Computed values

orthorhombic MgCdHgTe3 (space group Imm2, orthorhombic), (010) face, 4.6 Å thin film / DFT-r2SCAN / IP: 5.61 eV
ZrSe2 (space group P21/c), Nb substituting for Zr, 12.5% Nb / DFT-r2SCAN / theoretical maximum gap around the Fermi energy: 0.280 eV / theoretical energy separation between the highest filled and lowest empty states: 0.280 eV; vs expt.: undoped ZrSe2 (P-3m1): band gap 1.18 eV
orthorhombic CrTaO4 (space group Pmn21, orthorhombic), (100) face, 9.1 Å thin film / DFT-PBEsol / surface formation energy: 1.27 J m-2
orthorhombic HfVSi4 (space group Amm2, orthorhombic), (010) face, 7.1 Å thin film / vdW-DF-C09 (remark: doubtful: it includes the strain energy of another functional's geometry) / surface formation energy: 2.09 J m-2
SiO2 (space group Pna21), (100) surface, 12.7 Å film / DFT-HSE06 / theoretical smallest direct gap: 4.036 eV; vs expt.: bulk SiO2 (P42/mnm): optical gap 8.75 eV (single crystal, 290 K, optical absorption threshold)
1T-HfS2, 2D sheet, 1 monolayer / DFT-PBE / electron effective mass: 0.39 m_e
cubic InGa (space group Pm-3m, cubic), neutral antisite In on the Ga sublattice, 32 atoms per supercell / DFT-PBEsol (remark: doubtful) / electronic density of states near the Fermi level (within about 0.4 eV): 0.480 states/eV per atom
trigonal SnSiC2 (space group P3m1, trigonal), substitutional Sb on the Si site (site 1 of 2), 1 of 8 replaced / DFT-PBEsol (remark: doubtful) / substitutional energy: 2.87 eV